DFT results

When the (010) surface of SnSi5C2 (Cm) (5.4 Å film) is calculated with PBE, the density of states within about 0.2 eV of the Fermi level is 0.438 states/eV per atom.
We ran PBE on a neutral Mg antisite on the Zn site in trigonal ZnMg2O3 (P-3m1, trigonal) (supercell of 24 atoms) and found that its calculated widest gap near the Fermi level is 3.138 eV and its calculated gap between filled and empty levels is 3.138 eV.
When a (100) film of In4Ba (with a thickness of about 7 Å) is calculated with PBE (remark: doubtful), the density of states within about 0.2 eV of the Fermi level is 0.726 states/eV per atom.
When cubic sodium iodide (Fm-3m, cubic) is calculated with r2SCAN, the volume is 33.7 Å³ per atom. Measurements on NaI (Fm-3m) find a volume of 33.90 Å³/atom (diffraction).
We ran PBEsol on orthorhombic ordered In0.5Ga0.25Al0.25Sb0.375As0.625 (Amm2, orthorhombic) and found that its energy of mixing from In2GaAlSb4 and In2GaAlAs4 in the Pmm2 structure is 18.36 meV/atom.
We ran PBE on Sr2CuWO6 (I4/m) and found that its formation energy is -2.26 eV per atom.
When hexagonal niobium diboride is calculated with PET-OMat-S (machine-learned potential), the volume is 9.4 Å³ per atom.
We ran PBE on neutral N in an interstitial position in hexagonal Al9Co2Eu (P6/mmm, hexagonal) (supercell of 24 atoms) (remark: doubtful) and found that its density of states within about 0.4 eV of the Fermi level is 0.504 states/eV per atom and its spin polarisation near the Fermi level is 54.12 %.
We ran PBEsol on the (11-20) surface plane of rhombohedral GaBNSb (R3m, rhombohedral) (3.5 Å thin film) and found that its mean distance to the nearest neighbour is 1.730 Å, its distance between the film's outermost nuclei is 2.640 Å and its shortest distance between two atoms is 1.400 Å.
When monoclinic BiSb3Se2Te4 (Pm, monoclinic) is calculated with PBE+D3(BJ) (remark: doubtful: the gap is so narrow that the bands may be inverted), the mean electron effective mass is 0.20 electron masses.
We ran PBEsol on a neutral Ti antisite on the Zr site in cubic ordered Zr0.25Ti0.75N (Pm-3m, cubic) (supercell of 32 atoms) and found that its density of states within about 0.4 eV of the Fermi level is 0.415 states/eV per atom.
We ran PBE on a Sb substitutional on Sn (site 2 of 4) in monoclinic ordered PbSn2S1.5Se1.5 (Pm, monoclinic) (doped with 12.5% antimony) and found that its lattice constant a is 7.364 Å, its lattice constant b is 4.280 Å, its lattice constant c is 10.37 Å, its mean distance from the doped site to its 6 nearest neighbours is 2.931 Å and its change in volume per atom is -0.621 %.
We ran HSE06@PBE on tetragonal ordered AlSb0.5As0.5 (P-4m2, tetragonal) and found that its calculated widest gap near the Fermi level is 1.318 eV and its calculated gap between filled and empty levels is 1.318 eV.
We ran PBEsol on the (11-20) surface of CdHgS2 (P3m1) (8.3 Å film) and found that its calculated smallest direct gap is 1.372 eV.
When a neutral Se antisite on the Ta site in trigonal TaWS2Se2 (P3m1, trigonal) (vs. pure elements, 24 atoms/cell) is calculated with PBE+D3(BJ), the formation energy is 4.49 eV.
When hexagonal Ni3Cu2La (P6/mmm, hexagonal) is calculated with PBE, the calculated band gap is 0.00 eV. In experiments on it, the band gap is 0 eV (Haucke compound, a metal, no gap).